Simulation summary

Ca7ZnF16 [No. 216], no spin by PBE0 -> enthalpy of formation -3.87 eV/atom
La4Y11S22 [No. 12] by r2SCAN+rVV10 -> enthalpy of formation -2.48 eV/atom
chalcopyrite MgSnAs2 [I-42d] by HSE06 hybrid DFT -> enthalpy of formation -0.38 eV/atom
Bi3O2Se3 [No. 139] by r2SCAN+rVV10 -> enthalpy of formation -0.80 eV/atom
Ga2MoO6 [Pbcn] by r2SCAN+rVV10 -> enthalpy of formation -2.09 eV/atom
Pt31HfS32 [Imm2] by r2SCAN meta-GGA -> enthalpy of formation -0.56 eV/atom
BaPdP2O7 [No. 2] by r2SCAN meta-GGA -> enthalpy of formation -2.27 eV/atom
Cu2ZnSnSeS3 [No. 8] by r2SCAN meta-GGA -> enthalpy of formation -0.55 eV/atom
LaPdTl [No. 189] by r2SCAN meta-GGA -> enthalpy of formation -0.75 eV/atom
I-Cu2MoS4 [No. 121] by r2SCAN+rVV10 -> enthalpy of formation -0.52 eV/atom
perovskite LaLuO3 by r2SCAN+rVV10 -> enthalpy of formation -3.85 eV/atom
Sc4MgAg3 [No. 47] by r2SCAN meta-GGA -> enthalpy of formation -0.20 eV/atom
Mg10Zn3Ga3 [P-62m] by r2SCAN meta-GGA -> enthalpy of formation -0.10 eV/atom
Sc30C40Cl [No. 5], no spin by r2SCAN meta-GGA -> enthalpy of formation -0.47 eV/atom
Ca2Al2SiO7 [P-421m] by r2SCAN meta-GGA -> enthalpy of formation -3.30 eV/atom; vs measured: formation enthalpy -3981.7 kJ/mol (gehlenite, 298.15 K)
Ag2InAlO4 [No. 164] by r2SCANh -> enthalpy of formation -1.62 eV/atom
Co3Ir5 [No. 15] by r2SCAN meta-GGA -> enthalpy of formation 0.04 eV/atom
Ti6O7 [No. 2] by r2SCAN meta-GGA -> enthalpy of formation -2.84 eV/atom
MnTi7Si8O28 [P1] by r2SCAN+U -> enthalpy of formation -3.10 eV/atom
Lu2O3 [Ia-3], no spin by r2SCAN meta-GGA -> enthalpy of formation -3.86 eV/atom; vs measured: Lu2O3 (Ia-3): formation enthalpy -449.8 kcal/mol (298 K)
AuSb [No. 225] by r2SCAN+rVV10 -> enthalpy of formation -0.01 eV/atom
Y5Sb3 [P63/mcm] by GGA-PBEsol -> enthalpy of formation -1.04 eV/atom; vs measured: formation enthalpy -888.4 kJ/mol (powder, high-temperature direct synthesis calorimetry)
β′-AgZn [No. 221] by r2SCAN meta-GGA -> enthalpy of formation -0.03 eV/atom; vs measured: formation enthalpy -13 kJ/mol
1T-Gd2CCl2 by r2SCAN+rVV10 -> enthalpy of formation -1.76 eV/atom
NaSr2Pd [No. 12] by r2SCAN meta-GGA -> enthalpy of formation -0.33 eV/atom
Fe4Al3Si [No. 123] by r2SCAN meta-GGA -> enthalpy of formation -0.23 eV/atom
Nb5W2 [No. 139] by r2SCAN meta-GGA -> enthalpy of formation -0.01 eV/atom
Co7Pt6 [No. 166] by r2SCAN meta-GGA -> enthalpy of formation -0.10 eV/atom
GeBrF [Pnma] by r2SCAN+rVV10 -> enthalpy of formation -1.36 eV/atom
RhMo7(P2O7)8 [No. 2] by r2SCAN+U -> enthalpy of formation -2.29 eV/atom
Be8CoAl8Si7N24 [No. 1] by PBE0 -> enthalpy of formation -1.22 eV/atom
CuCd2AlS4 [No. 82] by HSE06 hybrid DFT -> enthalpy of formation -0.87 eV/atom